DFT results

rhombohedral BaMgCu<sub>2</sub> (R-3m, rhombohedral)
functional: DFT-r2SCAN
ΔE<sub>f</sub>: -0.03 eV/atom

hexagonal RbKHgP (P6<sub>3</sub>mc, hexagonal), using the RbKNaP cell parameters
functional: rVV10
computed energy gap: 0.00 eV

monoclinic In<sub>5</sub>PBi<sub>2</sub>Sb<sub>2</sub> (C2/m, monoclinic)
functional: DFT-PBEsol
crystallographic density D<sub>x</sub>: 7.790 g/cm3
mean NN distance: 2.901 Å
unit cell dimension a: 15.57 Å
cell parameter along the b axis: 4.109 Å
c-axis lattice parameter: 9.587 Å
lattice angle β of the conventional cell: 118.3 °

PbMg₃TeSSe₂ (Cm)
functional: MACE-MPA-0 (machine-learned potential)
cell volume per atom: 30.2 A^3/atom

AgCuAl2 (I-4m2)
functional: DFT-r2SCAN
density of states within about 0.2 eV of the Fermi energy: 0.336 states/eV per atom
⟨v<sub>F</sub>⟩: 9.717 10⁵ m/s
unscreened plasma energy averaged over polarisation directions: 7.966 eV
basal-plane Drude plasma energy ħω_p: 8.233 eV
bare c-axis plasma frequency ω<sub>p</sub>,c: 7.404 eV
mean ρ<sub>0</sub> × λ over crystal directions: 8.316 10⁻¹⁶ Ω m²

tetragonal Zr<sub>2</sub>RuIn (P4/mmm, tetragonal), at 16 GPa
functional: WC
density of states within about 0.2 eV of the Fermi energy: 0.766 states/eV per atom
⟨v<sub>F</sub>⟩: 2.782 10⁵ m/s

orthorhombic HgCd<sub>3</sub>Se<sub>2</sub>Te<sub>2</sub> (Cmm2, orthorhombic)
functional: DFT-PBEsol
cell volume per atom: 31.2 A^3/atom

tetragonal LaRu<sub>2</sub>Ga<sub>2</sub>B (P4/mmm, tetragonal)
functional: SevenNet-l3i5 (machine-learned potential)
cell volume per atom: 16.7 A^3/atom

rhombohedral Rh<sub>2</sub>Cu<sub>3</sub> (R-3m, rhombohedral), +1.5% equibiaxial strain in (0001), other strain components zero
functional: HSE03
density of states within about 0.2 eV of the Fermi energy: 0.674 states/eV per atom
E<sub>strain</sub>: 7.358 meV atom⁻¹
average in-plane normal stress (+ tensile, − compressive): 5.834 GPa

tetragonal ZrVAl<sub>2</sub> (I4/mmm, tetragonal)
functional: PET-MAD-S 1.6 (machine-learned potential)
cell volume per atom: 16.8 A^3/atom

orthorhombic TiSi<sub>3</sub>C<sub>4</sub> (Amm2, orthorhombic), +1.5% [010] uniaxial strain
functional: DD-r2SCANH
computed energy gap: 2.34 eV

orthorhombic Cd<sub>2</sub>Mg<sub>3</sub>S<sub>3</sub>Se<sub>2</sub> (Imm2, orthorhombic)
functional: r2SCAN+rVV10
cell volume per atom: 24.8 A^3/atom

tetragonal WAl (P4/nmm, tetragonal)
functional: DFT-HSE06
density of states within about 0.2 eV of the Fermi energy: 0.293 states/eV per atom
⟨v<sub>F</sub>⟩: 6.713 10⁵ m/s

ScCuTe2 (P-421m)
functional: DFT-r2SCAN
cell volume per atom: 25.2 A^3/atom

rhombohedral MgSn<sub>4</sub>Se<sub>5</sub> (R-3m, rhombohedral), +1% equibiaxial strain in (0001), other strain components zero
functional: DFT-PBEsol
wavenumber of the lowest-lying optical phonon at the Brillouin zone centre (negative if imaginary): 37.70 1/cm

BaCa2MgSi2O8 (P-3)
functional: rigid-ion Morse (force field)
cell volume per atom: 12.7 A^3/atom
measured: volume 12.38 Å³/atom (diffraction)